First-principles data

Task: estimate the B3LYP result for Ba2CuTeO6 (C2/m) (remark: it relaxed far from the starting structure).
Answer: calculated lowest direct bandgap 3.53 eV

As measured, Cu2ZnGeS4 (I-4) has a band gap of 2.25 eV (single crystal, spectroscopic ellipsometry at room temperature).
Task: estimate the mBJ result for kesterite Cu2ZnGeS4 (I-4) (on the r2SCAN structure).
Answer: calculated lowest direct bandgap 1.38 eV

Q: What does LC-ωPBE give for NaInSe<sub>2</sub> (R-3m) (geometry optimized with r2SCAN)?
A: The calculated lowest direct bandgap is 6.53 eV.

Task: estimate the optB88-vdW result for TlBiTe<sub>2</sub> (R-3m).
Answer: calculated lowest direct bandgap 0.42 eV

Measurements on ZnFe2O4 (Fd-3m) find a smallest direct gap of 2.3 eV (spinel, optical).
Q: What does HISS give for spinel ZnFe<sub>2</sub>O<sub>4</sub> (Fd-3m) (cell and ions relaxed in r2SCAN+U)?
A: The calculated lowest direct bandgap is 3.85 eV.

Task: estimate the HSEsol result for alpha-Li<sub>3</sub>N.
Answer: calculated lowest direct bandgap 2.29 eV

Task: estimate the HISS result for antifluorite K<sub>2</sub>S (r2SCAN+rVV10 optimized structure).
Answer: calculated lowest direct bandgap 4.00 eV

Task: estimate the r2SCAN0 result for 1T-ZrS2 (P-3m1).
Answer: calculated lowest direct bandgap 3.51 eV